DFT results

compound; symmetry; case; functional; volume [Å³/atom]; measured
Cr1 Mo3 V8; C2/m; -; DFT (PBEsol); 13.4; -
Ruddlesden-Popper dibarium stannate; -; -; mBEEF; 16.6; volume = 16.17 Å³/atom (diffraction)
NbIr; P4/mmm; +2% uniaxial strain along [001]; AM05; 15.6; unstrained NbIr (P4/mmm): volume = 15.67 Å³/atom (diffraction)
Bi2 Li2 O2 S1 Se1; P4mm; -; r²SCAN+D3(BJ); 16.7; -
NiFeCo6; Cmmm; -; DFT (PBEsol); 10.5; -
Co1 Mn3 V2; R-3m; -; SevenNet-0 (machine-learned potential); 11.6; -
Cr2 Ir1; Cmcm; -; MACE-MPA-0 (machine-learned potential); 12.9; -
Ga2 In1 Te3; C2/m; -; optPBE-vdW; 34.1; -